DFT results

Calculations on Be3MgS2Te2 (R3m) with PBE yield a static dielectric constant of 8.8.

With PBE, we obtain for tetragonal SnGeO₄ (I4₁md) (remark: doubtful) a static dielectric constant of 19.3.

Calculations on tetragonal YOCl (P4/nmm) (+3.38% shear strain between [001] and [100]) with LDA yield a static dielectric constant of 15.0.

Calculations on monoclinic Mg₇ZnO₈ (P2/m) ((010) in-plane biaxial strain of +3%, no out-of-plane cell relaxation) with PBE yield a static dielectric constant of 15.9.

Calculations on trigonal GaAl₂As₃ (P3m1) with PBEsol (remark: doubtful) yield a static dielectric constant of 12.8.

With PBE, we obtain for rhombohedral BP (R3̄m) a static dielectric constant of 10.1. Experimentally, BP (F-43m) has a static permittivity of 11.

With PBE, we obtain for trigonal ScBN₂ (P3m1) a static dielectric constant of 254.8.

Calculations on trigonal Li₂ClBr (P3m1) (-1% isotropic strain within the (0001) plane) with r2SCAN yield a static dielectric constant of 4.6.

With PBE, we obtain for wurtzite AlN (P63mc) (+1.2% uniaxial strain along [11-20]) a static dielectric constant of 8.8. When unstrained AlN (P63mc) is measured, the static permittivity is 8.9.

With PBEsol, we obtain for orthorhombic ZrHfO₄ (Cmmm) a static dielectric constant of 30.3. Experimentally, Hf0.5Zr0.5O2 (alloy) has a static permittivity of 61 (10 nm film, 1 kHz, zero bias, oxygen-deficient (0.1 s ozone dose), mixed orthorhombic/tetragonal, small-signal capacitance).

With r2SCAN, we obtain for Sc4In3N7 (C2/m) a static dielectric constant of 40.9.

Calculations on SD-Li₂PNO₂ (+1% isotropic strain within the (010) plane) with PBEsol yield a static dielectric constant of 6.6.

Calculations on monoclinic FeAsS (P2₁/c) ((100) in-plane biaxial strain of -4.5%, no out-of-plane cell relaxation) with PBE (remark: doubtful) yield a static dielectric constant of 33.2.

With PBEsol, we obtain for quartz (SiO₂) (P3₁21) (+2.4% isotropic strain within the (0001) plane) a static dielectric constant of 4.6. In experiments on unstrained SiO2 (quartz, P3121), the static permittivity is 4.2.

With PBE, we obtain for ScAlP2 (P3m1) (at 4 GPa) a static dielectric constant of 12.4.

Calculations on orthorhombic perovskite NaMgF₃ (+2.25% isotropic strain within the (001) plane) with r2SCAN yield a static dielectric constant of 7.2.

With PBEsol, we obtain for Na2TaNbO6 (R3) a static dielectric constant of 87.5.

With PBE, we obtain for tetragonal MgZn₃O₄ (I4̄2m) (remark: doubtful) a static dielectric constant of 9.0.

With PBEsol, we obtain for cubic Al₄PAs₃ (P4̄3m) (-1% uniaxial strain parallel to [001]) (remark: doubtful) a static dielectric constant of 11.3.

Calculations on rhombohedral InF₃ (R3̄c) with PBE yield a static dielectric constant of 6.1.

With PBEsol, we obtain for tetragonal La₂S₂Te (I4/mmm) (pressurized to 6 GPa) (remark: doubtful) a static dielectric constant of 25.0.

Calculations on K2ThF6 (P-62m) with PBEsol yield a static dielectric constant of 9.0.

With PBE, we obtain for antifluorite K₂Te a static dielectric constant of 6.3.

With PBE, we obtain for AlGaP2 (P3m1) a static dielectric constant of 11.5.

Calculations on Al2PAs (R3m) (on the lattice of Ga2PAs) with PBE yield a static dielectric constant of 11.0.

Calculations on orthorhombic NaO (Immm) ((010) in-plane biaxial strain of -3.6%, no out-of-plane cell relaxation) with PBE yield a static dielectric constant of 4.6.

With PBEsol, we obtain for trigonal Cd₂MgS₃ (P3m1) a static dielectric constant of 8.5.

Calculations on rock-salt SrTe ((111) in-plane biaxial strain of -3.6%, no out-of-plane cell relaxation) with PBEsol yield a static dielectric constant of 10.8.

With PBE, we obtain for tetragonal MgZnO₂ (P4̄m2) (+2% isotropic strain within the (001) plane) a static dielectric constant of 7.9.

With PBE, we obtain for rhombohedral Na₂HCl (R3̄m) ((101̄0) in-plane biaxial strain of +1%, no out-of-plane cell relaxation) a static dielectric constant of 11.2.

Calculations on tetragonal LiZnPS₄ (I4̄) (-1.5% isotropic strain within the (001) plane) with PBEsol yield a static dielectric constant of 7.7.

With PBEsol, we obtain for wolframite-type MgWO₄ (-0.8% isotropic strain within the (100) plane) a static dielectric constant of 13.3. Measurements on unstrained MgWO4 (P2/c) find a static permittivity of 18 (298 K, component eps11, 5-500 kHz).